Computed values

| Formula | Symmetry | Case | measured | Theory | Volume [Å³/atom] |
|---|---|---|---|---|---|
| MgAlPO | I4̄m2 | - | - | r2SCAN+rVV10 | 15.4 |
| TaV₂In intermetallic | Fm3̄m | - | - | r2SCAN | 16.9 |
| CuInO | P-3 | - | - | r2SCAN | 13.6 |
| Nb9O14 | P4mm | - | - | r2SCAN | 12.5 |
| Zr₂VFe₃ intermetallic | P6₃/mmc | - | - | PBEsol | 14.1 |
| copper hafnium oxide CuHf₆O₁₃ | P1̄ | - | - | r2SCAN | 11.5 |
| niobium chromium aluminum carbide Nb₁₂CrAl₅C₆ | P6̄2m | - | - | r2SCAN | 14.6 |
| YNiIr | Imma | - | - | r2SCAN | 16.4 |
| WSeF₂ | Pccn | - | - | r2SCAN+U+rVV10 | 16.9 |
| zirconium tantalum boride Zr₄TaB₂ | Pm | - | - | r2SCAN | 17.2 |
| magnesium gallium titanium nitride MgGaTi₆N₈ | P4mm | non-spin-polarized | - | r2SCAN | 9.5 |
| ZnCo4Fe6GeO16 | Cm | - | - | r2SCAN | 10.5 |
| NaMn2PtAs | P4/nmm | - | - | r2SCAN | 18.0 |
| indium ruthenium oxide InRuO₃ | P1̄ | non-spin-polarized | - | r2SCAN | 11.7 |
| Mg3Au2Al5 | C2/m | - | - | r2SCAN | 18.4 |
| AuGe₂O₃(BO₃) | Pnna | - | - | r2SCAN | 15.9 |
| Mo₂SiO₅ | P6₃/mmc | - | - | r2SCAN | 10.7 |
| SrZr₃CS₅ | P2/m | - | - | r2SCAN | 20.8 |
| cadmium rhodium oxide Cd₃RhO₆ | Ia3̄ | - | - | r2SCAN | 13.0 |
| molybdenum platinum phosphide MoPt₃P₅ | Pca2₁ | - | - | r2SCAN+rVV10 | 15.6 |
| BaCu3SbO5 | C2/m | - | - | r2SCAN | 14.9 |
| ZnSnO | R3m | - | - | r2SCAN+rVV10 | 16.8 |
| manganese(III) oxide (Mn₂O₃) | Fdd2 | - | Mn2O3 (Ia-3): volume 10.43 Å³/atom (diffraction) | r2SCAN+U | 10.1 |
| scandium vanadium nitride Sc₂VN₃ | P6₃/mmc | - | - | r2SCAN | 10.2 |